Compound  Symmetry  System  Method  Volume per atom [Å3/atom]  experiment
SnPtS4  P-3m1  -  r2SCAN+rVV10  21.0  -
IrCoNi₂Si₈ (iridium cobalt nickel silicide)  Cm  -  PBE  13.8  -
IrPtSi₂ (iridium platinum silicide)  P2₁/m  biaxial ε∥ = +1%, (010) plane  MACE-MPA-0 (machine-learned potential)  15.0  -
intermetallic Ta₄CoAl₇  Imm2  -  PBE  15.8  -
SiGe  P6̄m2  biaxial ε∥ = -0.8%, (0001) plane  MACE-MPA-0 (machine-learned potential)  21.6  -
fcc tantalum  -  -  BLYP  19.2  Ta (P-421m): volume 18.44 Å³/atom (295 K, diffraction)
silver  -  -  WC  16.8  volume 17.05 Å³/atom (293 K, diffraction)
calcite-type scandium borate  -  at 3 GPa  PBE  10.1  ScBO3 (R-3c) at ambient pressure: volume 9.93 Å³/atom (diffraction)
lithium scandate  I4₁/amd  -  PBEsol  10.0  -
Pb₂Zn₂SSe₃  Pm  -  PET-OMat-S (machine-learned potential)  25.0  -
NbMoAs₂ (niobium molybdenum arsenide)  P6̄m2  -  AM05  16.4  -
TaVC₂ (tantalum vanadium carbide)  P6̄m2  uniaxial [0001] strain of -1%  LDA  9.7  -
TiCrC₂ (titanium chromium carbide)  R3̄m  biaxial ε∥ = -0.8%, (0001) plane  PET-MAD-S 1.6 (machine-learned potential)  9.1  -
molybdenum mononitride  P6₃/mmc  biaxial ε∥ = +0.8%, (101̄0) plane  PET-OMat-S (machine-learned potential)  10.2  unstrained MoN (P63mc): volume 10.01 Å³/atom (diffraction)
AlB₃N₃P  Cm  -  GFN1-xTB (tight binding)  10.3  -
orthorhombic tridymite (SiO2)  C2221  +2.4% uniaxial strain along [100]  Tersoff (force field)  16.0  unstrained SiO2 (C2221): volume 15.08 Å³/atom (diffraction)
Na₂LaYO₄ (sodium lanthanum yttrium oxide)  C2/m  -  PBE  15.4  -
Hf₃S₄Se₂  P3̄m1  P3̄m1 configuration, 17% heteroatomic pairs  PBE+D3(BJ)  22.4  -
Zn2SnGeN4  Pc  +0.75% uniaxial strain along [001]  PET-MAD-S 1.6 (machine-learned potential)  12.4  -
Ge3Si  P-3m1  -  PET-OMAD-S (machine-learned potential)  22.0  -
TiWAl  Fmm2  -2.4% uniaxial strain along [010]  PBE  15.9  -
CsCl-type ScAg  -  -  SCAN  19.6  volume 19.86 Å³/atom (diffraction)
intermetallic SrMg₄Ti  P6̄m2  -  LDA  25.3  -
Nb2W2Mo  Cm  +1.5% biaxial strain in the (001) plane  r²SCAN  16.8  -